Simulation summary

When the (0001) surface plane of α-Al2O3 (6.5 Å thick film) is calculated with HSE06@PBE, the ionization energy is 8.4 eV. We ran revPBE+D3(BJ) on a free-standing 2D crystal of Zn2PBr [R3m] (2-layer slab) (remark: doubtful) and found that its ionization energy is 4.1 eV. When the (100) surface plane of ordered Ge0.8Si0.2 [C2/m] (slab thickness 5.7 Å, H-passivated) is calculated with DFT (LDA), the ionization energy is 5.0 eV. We ran DFT-r2SCAN on a neutral sulfur-site vacancy (V_S) in a sheet of ordered In0.5Ga0.5S0.5Se0.5 (cell size N_atoms = 36) (remark: doubtful) and found that its ionization energy is 5.6 eV. When the (11-20) surface plane of ZnGeN2 [R3m] (4.8 Å thick film) is calculated with DFT-HSE06, the ionization energy is 6.4 eV. We ran DFT-PBEsol on a (10-10) film of ZnTe (about 11 Å thick, with O for the outermost Te) and found that its ionization energy is 5.1 eV. We ran HSE06@PBE on the (001) surface plane of rutile HfO2 (6.4 Å thick film) and found that its ionization energy is 7.7 eV. We ran PBE+D3(BJ) on a free-standing 2D crystal of ordered Cd0.5Zn0.5ClBr [Cm] (2-layer slab) and found that its ionization energy is 7.2 eV. When the (110) surface plane of antifluorite Na2Te (7.8 Å thick film) is calculated with HSE06@PBE, the ionization energy is 5.1 eV. We ran DFT-PBE on the (10-10) surface of ZrSiC2 [P63mc] (11.4 Å film) and found that its ionization energy is 3.0 eV. We ran r²SCAN+rVV10 on a free-standing 2D crystal of GeCrTe3 [R-3] (2-layer slab) and found that its ionization energy is 5.2 eV. We ran PBE0@PBE on the (110) surface of B2 KCl [Pm-3m] (15.9 Å film) and found that its ionization energy is 7.0 eV. In experiments on KCl (Fm-3m), the ionisation energy is 8.6 eV (slow-electron absorption). We ran WC on the (11-20) surface of Al3NPAs [P3m1] (5.5 Å film) and found that its ionization energy is 5.2 eV. We ran DFT-HSE06 on an indium dopant on a manganese site (In_Mn) in a sheet of MnNiCl4 (16.7% In doping) and found that its ionization energy is 4.3 eV. We ran PBE+D3(BJ) on a free-standing 2D crystal of Janus SnSSe [P3m1] (2-layer slab) (remark: doubtful) and found that its ionization energy is 6.3 eV. When the (11-20) surface plane of PbMgSSe [R3m] (6.0 Å thick film) is calculated with DFT-PBE, the ionization energy is 4.4 eV. We ran HSE06@PBE on the (010) surface plane of ordered In0.2Ga0.4Al0.4As [Cm] (6.2 Å thick film) and found that its ionization energy is 5.5 eV. We ran DFT-HSE06 on the (11-20) surface plane of PbSnSTe [R3m] (6.5 Å thick film) and found that its ionization energy is 4.6 eV. We ran DFT-PBEsol on the (11-20) surface plane of ScZnInO4 [R3m] (6.9 Å thick film) and found that its ionization energy is 5.4 eV. We ran DFT-PBE on the (010) surface plane of ordered LiGa0.5Al0.5O2 [C2/m] (5.7 Å thick film) and found that its ionization energy is 6.1 eV. When the (101) surface plane of argutite (GeO2) (12.1 Å thick film) is calculated with DFT-r2SCAN, the ionization energy is 7.6 eV. When the (11-20) surface of MgZnO2 [P3m1] (8.2 Å film) is calculated with DFT-r2SCAN, the ionization energy is 5.8 eV. When a sheet of SbGaSe2Te [C2/m] (2 layers) is calculated with PBE+D3(BJ), the ionization energy is 5.0 eV. When a free-standing 2D crystal of TiSSe is calculated with DFT (LDA) (remark: doubtful), the ionization energy is 6.5 eV.